Simulation summary

NaCu2VO4 in Pmn2_1 / r2SCAN+U / atomic volume: 12 Å^3/atom
Ge2SbTe2 in R3m / r2SCAN+rVV10 / atomic volume: 28 Å^3/atom
rhombohedral BS / optB86b-vdW / atomic volume: 14 Å^3/atom
TaW2C2 in R-3m / r2SCAN / atomic volume: 12 Å^3/atom
PbNb2O6 in C2/c / r2SCAN / atomic volume: 13 Å^3/atom [observed: PbNb2O6 (R3m): volume 13.62 Å³/atom (diffraction)]
BaMg2WN4 in I-42m / r2SCAN / atomic volume: 15 Å^3/atom
Cu2AgSnP7 in P2_1/m / HSE06 / atomic volume: 19 Å^3/atom
ZnTiN2 in P3m1 / PBEsol / atomic volume: 10 Å^3/atom
Sc3CuO in Pm-3m / PBEsol / atomic volume: 16 Å^3/atom
Cs2Sb3 in Fmmm / r2SCAN+rVV10 / atomic volume: 47 Å^3/atom
Cs4GaAlSb2Te2 in C2 / r2SCAN / atomic volume: 44 Å^3/atom
InGeI3 in R3c / r2SCAN+rVV10 / atomic volume: 40 Å^3/atom
LaTa2O5N in P4/mmm / r2SCAN / atomic volume: 14 Å^3/atom
BaNb3O6 in P-62m / r2SCAN / atomic volume: 15 Å^3/atom [observed: BaNb3O6 (R3m): volume 13.19 Å³/atom (diffraction)]
Ta5Se8 in C2/m / r2SCAN+rVV10 / atomic volume: 22 Å^3/atom
HfVO3 in R-3 / r2SCAN+U / atomic volume: 12 Å^3/atom
Be3WN4 in P-43m / r2SCAN / atomic volume: 9 Å^3/atom
WMo7O24 in R3 / r2SCAN+U / atomic volume: 13 Å^3/atom
BaSrCu2As2 in P-3m1 / r2SCAN / atomic volume: 24 Å^3/atom
YC in C2/m / r2SCAN / atomic volume: 20 Å^3/atom
Cu2Hg3SiS6 in P2_12_12_1 / r2SCAN / atomic volume: 22 Å^3/atom
AgInSe2 in Cmmm / r2SCAN+rVV10 / atomic volume: 29 Å^3/atom [observed: AgInSe2 (I-42d): volume 27.27 Å³/atom (diffraction)]
Ge2SeS in P2_1/m / r2SCAN+rVV10 / atomic volume: 22 Å^3/atom
Pt2TiO6 in Pbcn / r2SCAN+U / atomic volume: 11 Å^3/atom
CuAu-ordered Ga2AsP in P-4m2 / r2SCAN / atomic volume: 21 Å^3/atom
Ca2CdSb2 in Pnma / HSE06+D3 / atomic volume: 28 Å^3/atom [observed: volume 29.25 Å³/atom (120 K, diffraction)]
CaSi10C10 in P3m1, ISPIN = 1 / HSE06 / atomic volume: 11 Å^3/atom
RuInGa2 in P-42_1m / r2SCAN+rVV10 / atomic volume: 19 Å^3/atom
Ag2CdSiTe4 in Pmn21 / r2SCAN / atomic volume: 32 Å^3/atom
Mo2C in Pbcn / LDA / atomic volume: 12 Å^3/atom
Ta6CoSb in Pm-3 / r2SCAN / atomic volume: 17 Å^3/atom
CuAlS2 in Pmc2_1 / HSE06 / atomic volume: 19 Å^3/atom [observed: CuAlS2 (I-42d): volume 18.38 Å³/atom (diffraction)]